formula, space group, theory, result, measured
CsNaS, P4/nmm, r²SCAN+rVV10, volume 29.5 Å³ per atom, volume = 30.43 Å³/atom (diffraction)
magnesium dibromide, P-3m1, DFT (PBE), formation energy -1.51 eV per atom, "MgBr2 (CdI2 type, P-3m1): formation enthalpy = -123.7 kcal/mol (298 K)"
Hg2PtF6, R-3, hybrid DFT (HSE06), calculated band gap 3.88 eV, -
YCoI4F, P-42c, r²SCAN+U, density 3.93 g/cm³; energy above competing phases 46 meV/atom, -